DFT results

Task: estimate the PBE+D3(BJ) result for Bi substituting for Se (6-fold site) in a sheet of LiSbSe2 (1 in 16) (remark: doubtful: it includes the strain energy of another functional's geometry).
Answer: substitution energy 2.1 eV

Task: estimate the DFT-PBEsol result for the (0001) face of LiFe6Ge4 (R-3m, no. 166) (12.7 Å thick film) (remark: not the ground state).
Answer: mean distance to the nearest neighbour 2.429 Å, distance between the film's outermost nuclei 11.51 Å and shortest distance between two atoms 2.412 Å

Q: What does DFT-PBE give for O replacing F in tricesium hexafluoroaluminate (Fm-3m, no. 225) (1 in every 24 substituted)?
A: The lattice constant a is 9.438 Å, the mean distance from the doped site to its nearest neighbour is 1.883 Å and the change in volume per atom is 0.485 %.

Task: estimate the DFT-r2SCAN result for a neutral vacant Zn site (site 2 of 2) in MgZn2O3 (R3, no. 146) (24-atom simulation cell).
Answer: net spin moment of the cell 1.986 μB and largest spin moment on one atom 0.344 μB

Q: What does rVV10 give for Sn2PtS3Se3 (Cm, no. 8)?
A: The hole mass (harmonic mean over directions) is 0.369 m_e.

Q: What does DFT (LDA) give for Ga replacing Si in β-YDS (C2/m, no. 12) (doped with 25% gallium)?
A: The net spin moment of the cell is 0.998 μB and the largest spin moment on one atom is 0.388 μB.

Task: estimate the optB88-vdW result for the (110) face of zincblende Si0.5Ge0.5 (7.8-Å-thick slab passivated with hydrogen).
Answer: ionization energy 4.7 eV

Q: What does PBE0 give for Ba2ZrTiO6 (P4mm, no. 99)?
A: The calculated widest gap near the Fermi level is 4.614 eV and the calculated gap between filled and empty levels is 4.614 eV.
In experiments on Ba2ZrTiO6 (alloy, Pm-3m), the band gap is 3.3 eV (diffuse reflectance).

Q: What does SevenNet-0 (machine-learned potential) give for a neutral Li interstitial in Hf3ZrO8 (I-42m) (24-atom cell, from the pure elements)?
A: The defect formation energy is 1.1 eV.

Q: What does DFT-r2SCAN give for Cu3AgO2 (R-3m)?
A: The volume is 14 Å³/atom.

Q: What does PBEsol+D3(BJ) give for the (110) surface of vacancy-ordered double perovskite Cs2SnCl6 (Fm-3m) (7.3 Å film) (remark: doubtful: it includes the strain energy of another functional's geometry)?
A: The surface energy is 0.3 J/m2.

Task: estimate the DFT-PBE result for the (100) face of PbCd2S3 (Imm2, no. 44) (4.2 Å thick film).
Answer: electron affinity 3.0 eV

Task: estimate the SevenNet-0 (machine-learned potential) result for Cl replacing Se in Zr2As3Se (P4mm, no. 99) (1 in every 4 substituted).
Answer: substitution energy 0.0 eV

Q: What does SevenNet-0+D3(BJ) (machine-learned potential) give for a neutral vacant O site (site 2 of 3) in silicon dioxide (I-4m2, no. 119) (30-atom host supercell, O-rich regime)?
A: The defect formation energy is 5.8 eV.

Q: What does HSE06@PBE give for an atomically thin sheet of MoSeTe (P-3m1, no. 164) (layer count 2)?
A: The ionization energy is 4.3 eV.

Q: What does HSE06@PBE give for a thin (110)-oriented layer of sodium iodide (ca. 11 Å thick, outermost sodium exchanged for lithium)?
A: The ionization energy is 6.6 eV.

Task: estimate the MACE-MPA-0 (machine-learned potential) result for a neutral vacant As site (next to 2 Ti and 4 W) in TiWAs2 (Imm2, no. 44) (biaxial ε_∥ = +1% on (010) ≡ {100}_tet, 36 atoms/cell, μ_i from the pure elements).
Answer: defect formation energy 3.0 eV

Task: estimate the DFT-HSE06 result for AgCuHgI4 (P222, no. 16) (remark: doubtful).
Answer: calculated widest gap near the Fermi level 1.661 eV

Q: What does vdW-DF-C09 give for a neutral vacant O site (4-fold site) in KLiTi4O8 (F-43m, no. 216) (28-site supercell, all Δμ = 0 relative to the elemental phases) (remark: doubtful: it includes the strain energy of another functional's geometry)?
A: The defect formation energy is 6.4 eV.

Q: What does DFT-r2SCAN give for ordered In0.5Ga0.5Sb (P3m1, no. 156)?
A: The calculated gap between filled and empty levels is 0.000 eV.

Task: estimate the DFT-r2SCAN result for a thin (0001)-oriented layer of copper (ca. 10 Å thick, outermost copper exchanged for gold).
Answer: work function 4.9 eV

Task: estimate the DFT-r2SCAN result for the (110) face of body-centered tetragonal zinc(II) oxide (13.7 Å thick film).
Answer: ionization energy 6.1 eV
Experiment gives ZnO (P63mc) an ionisation energy of 7.7 eV (hole-blocking layer, quoted as HOMO level).

Task: estimate the DFT-PBE result for H replacing N (next to 1 Hf and 5 Zr) in HfZr2N3 (I4/mmm, no. 139) (1 in every 15 substituted).
Answer: density of states within about 0.4 eV of the Fermi level 0.332 states/eV per atom

Q: What does RPBE give for the (010) face of ordered Hf0.5Ti0.5Si (Pmc21, no. 26) (10.3 Å thick film)?
A: The density of states within about 0.2 eV of the Fermi level is 0.703 states/eV per atom.